crystal; space group; case; method; remark; result; experiment
hexagonal NbP; P-6m2, hexagonal; -; PET-OMAD-S (machine-learned potential); -; "G_Hill 101.1 GPa; E_VRH 254.4 GPa; c11 240.7 GPa; c12 106.0 GPa; c13 144.5 GPa; c33 355.1 GPa"; -
IrNi3Si4; Pm; +0.75% biaxial strain in the (010) plane; r²SCAN; -; "lattice constant a 5.233 Å; b-axis lattice constant 3.318 Å; c lattice constant 5.827 Å; density ρ 7.889 g/cm³; average nearest-neighbor distance 2.307 Å; smallest first-neighbour distance of silicon 2.269 Å"; -
tetragonal Sc4InN5; I4/m, tetragonal; -; GW (G0W0 from PBE); -; calculated minimum vertical band gap 2.462 eV; -
trigonal CrTiNbN3; P3m1, trigonal; +1% biaxial strain in the (11-20) plane; GGA-PBEsol; -; "DOS within ~0.2 eV of EF 0.405 states/eV per atom; DOS spin polarization near EF -8.43 %; max. atomic spin moment ms 2.275 μ_B; elastic strain energy 3.064 meV/atom; average in-plane stress (tensile positive) 5.319 GPa"; -
trigonal Al2B2N3Sb; P3m1, trigonal; -; GGA-PBEsol; -; "density ρ 4.483 g/cm³; average nearest-neighbor distance 1.737 Å; lattice constant a 3.119 Å; c lattice constant 10.52 Å; average of the 3 shortest interatomic distances from the Sb site 2.202 Å"; -
CdS; P63/mmc; -; r²SCAN; -; cell volume per atom 21 A^3/atom; CdS (F-43m): volume = 24.81 Å³/atom (diffraction)
Mn3Ni3Ge2; Amm2; -; vdW-DF-cx; -; calculated band-gap energy 0.0 eV; -
rhombohedral Ni4In7Sb; R3m, rhombohedral; -1.2% biaxial strain in the (0001) plane; GGA-PBE; -; cell volume per atom 20 A^3/atom; -
rhombohedral Bi2AlGaO6; R-3, rhombohedral; at 15 GPa; GGA-PBE; -; "lattice constant a 5.383 Å; c lattice constant 12.83 Å; density ρ 9.452 g/cm³; average nearest-neighbor distance 1.980 Å; average of the 3 shortest interatomic distances from the Bi site 2.350 Å"; -
cubic ZrTi; Pm-3m, cubic; -; LDA; -; cell volume per atom 19 A^3/atom; -
Cs3Rb2Br2I3; I4/mmm; -; PET-OMAD-S (machine-learned potential); -; cell volume per atom 49 A^3/atom; -
Ga2AlAs3; P3m1; -0.75% biaxial strain in the (0001) plane; GGA-PBEsol; -; "harmonic mean of the directional hole effective masses 0.124 m₀; elastic strain energy 1.438 meV/atom; average in-plane stress (tensile positive) -1.247 GPa"; -
tetragonal MgTiO3; P4mm, tetragonal; -; GGA-PBEsol; doubtful; harmonic mean of the directional hole effective masses 1.379 m₀; -
cubic Mg3ZnO4; P-43m, cubic; -0.5% biaxial strain in the (001) plane; PBE+D3(BJ); -; cell volume per atom 12 A^3/atom; -
orthorhombic Tl2Cu2SnS4; Ibam, orthorhombic; +2.4% biaxial strain in the (100) plane, other dimensions held; PET-OMat-S (machine-learned potential); -; "elastic strain energy 5.025 meV/atom; average in-plane stress (tensile positive) 1.341 GPa"; -
hexagonal CaHBr; P6_3/mmc, hexagonal; on the lattice of CaHI; LDA; -; calculated band-gap energy 3.0 eV; -
monoclinic Cd5ZnS5Se; P2, monoclinic; +3% uniaxial strain along [001]; GGA-PBEsol; -; "harmonic mean of the directional hole effective masses 0.258 m₀; elastic strain energy 2.420 meV/atom; uniaxial stress (+ tensile, − compressive) 1.164 GPa"; -
tetragonal RuPt; P4/mmm, tetragonal; -0.8% biaxial strain in the (001) plane; LDA; -; "DOS within ~0.2 eV of EF 1.279 states/eV per atom; mean carrier speed at the Fermi energy 5.049 10⁵ m/s; elastic strain energy 2.656 meV/atom; average in-plane stress (tensile positive) -3.943 GPa"; -
antiperovskite Y3TlC; -; -; GGA-PBEsol; -; "density ρ 6.987 g/cm³; average nearest-neighbor distance 2.631 Å; lattice constant a 4.860 Å; average of the 2 shortest interatomic distances from the Y site 2.430 Å"; -
SbBP2; P-3m1; -; rev-vdW-DF2; -; lowest Γ-point phonon frequency excluding acoustic modes (imaginary reported as negative) -41.03 1/cm; -
orthorhombic WVO4; Cmmm, orthorhombic; spins ferromagnetic; r²SCAN; -; calculated band-gap energy 0.0 eV; -
orthorhombic GeO2; Pccn, orthorhombic; +1.5% biaxial strain in the (001) plane; r²SCAN; -; cell volume per atom 16 A^3/atom; unstrained GeO2 (P42/mnm): volume = 9.22 Å³/atom (diffraction)
monoclinic BiSbS3; C2, monoclinic; +1% biaxial strain in the (001) plane; HSE06@PBE; -; calculated minimum vertical band gap 1.856 eV; -
Li2TeO3; Cc; +0.5% biaxial strain in the (100) plane; PBE0@PBE; -; calculated minimum vertical band gap 4.916 eV; -